At the DFT (LDA) level, ScGaLa2O6 (P4/mmm) shows a volume of 12.0 Å³/atom.
According to PW91, Li3PbGaTe4 (P-43m) has a volume of 32.0 Å³/atom.
According to PET-MAD-S 1.6 (machine-learned potential), WHfC2 (P4/mmm) (same cell size and shape as HfTaC2) has a lowest optical phonon at the zone centre (negative if imaginary) of 94.43 cm⁻¹.
At the PBE+D3(BJ) level, In6TeSSe4 (Cm) (under biaxial strain of -2.4% in the (001) plane) shows a longest distance from S to its first shell of neighbours of 2.594 Å and a strain normal to the (001) plane of 5.643 %.
At the DFT-PBEsol level, SnZnCu2O4 (P-3m1) shows a formation energy of -0.88 eV/atom.
At the hybrid DFT (HSE06) level, CuGaBr4 (P2/m) (on the lattice of CuGaCl4) (remark: doubtful: the step to a band edge, which was taken from another method's bands, may not hold here) shows a computed band gap of 1.26 eV.
According to GW (G0W0@PBE), HfSSe (C2/m) has a computed smallest direct gap of 1.117 eV.
According to AM05, face-centered cubic Co has a magnetic moment of 1.66 μB/atom. In experiments on Co (Fm-3m), the net moment is 1.75 μB/atom (extrapolated to 0 K, by extrapolation from cubic alloys).
At the PET-OMat-S (machine-learned potential) level, Sn2TlIr2 (P-3m1) (remark: without LO-TO splitting) shows a highest zone-center phonon of 161 cm-1.
According to DFT-PBE, Ti4LaSr2NaO12 (P-42m) (under biaxial strain of -1.6% in the (001) plane) has a strain normal to the (001) plane of 1.196 %.
At the DFT-PBE level, Sn2SSe (R-3m) shows a volume of 26.2 Å³/atom.
At the rSCAN level, Cu2HfSrSb4 (P4mm) (P = 6 GPa) shows a computed band gap of 0.00 eV.